First-principles data

At the DFT (PBEsol) level, cubic spinel germanium nitride (uniaxial [111] strain of +1.5%) shows a static dielectric constant of 16.0. Experimentally, Ge3N4 (amorphous) has a static permittivity of 8 (CVD film).
According to r2SCAN meta-GGA, silica (Ibam, no. 72) ((010)-plane biaxial strain: -2.4%) has a static dielectric constant of 4.5. Experiment gives unstrained SiO2 (amorphous, fused quartz) a static permittivity of 3.78 (at 1 kHz).
At the r2SCAN+D3(BJ) level, CaMg7O8 (P3m1, no. 156) shows a static dielectric constant of 6.1.
According to r2SCAN meta-GGA, K2WO2F4 (C2/m, no. 12) (remark: doubtful: two programs disagree under PBEsol) has a static dielectric constant of 10.1.
According to DFT (PBEsol), orthorhombic vanadium(V) oxide (Pmmn, no. 59) ((001)-plane biaxial strain: -0.5%) has a static dielectric constant of 16.2. In the lab, unstrained V2O5 (Pmmn) shows a static permittivity of 13.84.
At the DFT (PBEsol) level, RbScSe2 (R-3m, no. 166) shows a static dielectric constant of 15.1.
According to r2SCAN meta-GGA, gallium niobate (F-43m, no. 216) ([110] axis strained by +1.5%, remaining dimensions unchanged) has a static dielectric constant of 4.2.
At the DFT (PBEsol) level, Na4AuIBrCl (P2/m, no. 10) shows a static dielectric constant of 7.7.
At the r2SCAN meta-GGA level, lead sesquioxide (P2_1/c, no. 14) (uniaxial [100] strain of +1%) shows a static dielectric constant of 26.5. Measurements on unstrained Pb2O3 (P21/c) find a static permittivity of 15 (powder, 300 K, dielectric measurement).
At the PBEsol+D3(BJ)-ATM level, CsK2P (Fm-3m, no. 225) shows a static dielectric constant of 19.0.
According to DFT (PBEsol), Ga3BP3As (Amm2, no. 38) (using the Ga3BP3Sb cell parameters) (remark: doubtful) has a static dielectric constant of 14.0.
According to DFT (PBEsol), Zr3Pd4Bi4 (I-42m, no. 121) (remark: doubtful) has a static dielectric constant of 25.6.
According to DFT (PBEsol), Al4InP4Sb (I-4) has a static dielectric constant of 12.0.
At the DFT (PBEsol) level, Li2MgGeTe4 (I-4, no. 82) shows a static dielectric constant of 9.4.
According to DFT (PBEsol), hafnium germanate (Pmn2_1, no. 31) has a static dielectric constant of 20.2.
At the DFT (PBEsol) level, KRb3Pt2H4 (P-4m2) (-0.8% uniaxial strain along [100]) shows a static dielectric constant of 7.2.
According to DFT (PBEsol), gold(III) phosphate (I-4, no. 82) has a static dielectric constant of 7.1.
At the r2SCAN meta-GGA level, GeSi2C3 (P3m1, no. 156) (using the TiSi2C3 cell parameters) shows a static dielectric constant of 10.3.
At the AM05 level, cubic perovskite strontium metasilicate shows a static dielectric constant of 19.6. When SrSiO3 (C2/c) is measured, the static permittivity is 7 (approximate value).
At the r2SCAN meta-GGA level, NaCuSe (Cmcm) (at 4 GPa) shows a static dielectric constant of 9.7.
According to r2SCAN meta-GGA, BaSiN2 (I-42d, no. 122) (ε_biax = +2.4% in the (110) plane, all other strains zero) has a static dielectric constant of 32.4.
According to DFT (PBEsol), Ba2PtSe (P4/mmm, no. 123) (remark: doubtful) has a static dielectric constant of 20.1.
At the r2SCAN meta-GGA level, CsScCdF6 (P312, no. 149) shows a static dielectric constant of 5.8.
According to r2SCAN meta-GGA, CsLi2BiBr6 (R-3, no. 148) (ε_biax = +1% in the (10-10) plane, all other strains zero) has a static dielectric constant of 9.7.